formula	space group	case	theory	remark	result	experiment
rubidium trisulfide (Rb2S3)	Cmc2_1, orthorhombic	-	G₀W₀@r2SCAN, before the exciton	-	calculated G0W0 band gap without excitonic effects 3.38 eV	-
Fe2NiSi6	Cmmm	-	r2SCAN	-	net magnetization 0.00 Bohr magnetons per atom	-
barium amide (Ba(NH2)2)	C2/m, monoclinic	gap: G0W0, wavelength: 589, thickness: 500	r2SCAN	-	calculated Kane energy at the minimum direct band gap 1.81 eV	-
Ba8Mn13Pd3O40	P2/m	gap: HSE06, wavelength: 589, thickness: 500	r2SCAN+U with independent particles and HSE06's gap, where absorption reaches 1 per μm	0.63 eV above the gap	absorption onset (α = 1 μm⁻¹) 3.19 eV	-
HgCl	I4/mmm	-	r2SCAN+rVV10	-	calculated electronic band gap 2.67 eV	band gap = 3.5 eV
UCuAsN	P4/nmm, tetragonal	-	r2SCAN	-	ΔE_f -1.07 eV per atom	-
BeUN2	P4/mmm, tetragonal	-	r2SCAN	-	net magnetization 0.00 Bohr magnetons per atom	-
HgSnPo	P4/nmm, tetragonal	-	r2SCAN+rVV10	-	net magnetization 0.00 Bohr magnetons per atom	-
Pt2Be	Cmcm, orthorhombic	-	a learned potential	-	energy difference E_alt − E_crystal for the most stable alternative structure found by a search (both relaxed solely with a machine-learning potential) -90 meV per atom	-
YMnZn	P63/mmc	-	r2SCAN	-	maximum local magnetic moment 4.06 μB; magnetization 0.73 T; absolute spin polarisation at the Fermi level 44 %; min(E_non-FM) − E_FM 91.5 meV per magnetic atom	-
Ho3ScS6	R3	-	r2SCAN+rVV10	4f moments left out	net magnetization 0.00 Bohr magnetons per atom	-
TiAu2	Cmcm, orthorhombic	-	r2SCAN	-	net magnetization 0.00 Bohr magnetons per atom	-
uranium dioxide (UO2)	Cmce, orthorhombic	-	HSE06	-	calculated electronic band gap 2.74 eV	UO2 (Fm-3m): band gap = 2.3 eV
ordered TiNI0.5Cl0.5	P2_1/m, monoclinic	element: Ti	PBEsol+U+V (U and V by linear response)	-	DFT+U+V bandgap E_g (PBEsol functional) 0.51 eV	-
LiTi3O2N2	C2/m, monoclinic	-	r2SCAN	-	net magnetization 0.00 Bohr magnetons per atom	-
K4CrSe2Cl3	R-3m, rhombohedral	-	r2SCAN	-	V/N 27.1 Å^3/atom	-
Cu3Fe5O9	P31m	-	r2SCAN	-	V/N 11.1 Å^3/atom	-
VWP2	P6_3/mmc, hexagonal	-	r2SCAN	-	ΔE_f -0.71 eV per atom	-
Cs5Pb2F9	R32, rhombohedral	-	r2SCAN	-	calculated electronic band gap 4.23 eV	-
LuNi	Cmcm, orthorhombic	(010) slab, spin-unpolarized	r2SCAN	-	γ_surf 1.13 J m-2	-
Fe4Co2Ni2C	I4/mmm, tetragonal	-	r2SCAN	-	maximum local magnetic moment 2.69 μB; magnetization 1.88 T; absolute spin polarisation at the Fermi level 51 %; min(E_non-FM) − E_FM 146.6 meV per magnetic atom	-
Na4Hg3O4	P4/mmm, tetragonal	-	r2SCAN+rVV10	-	net magnetization 0.00 Bohr magnetons per atom	-
Tl4SnTe3	R-3m, rhombohedral	-	r2SCAN+rVV10	-	V/N 33.8 Å^3/atom	Tl4SnTe3 (I4/mcm): volume = 31.84 Å³/atom (diffraction)
HgBrCl	P2_1/c, monoclinic	-	r2SCAN+rVV10	-	V/N 29.4 Å^3/atom	-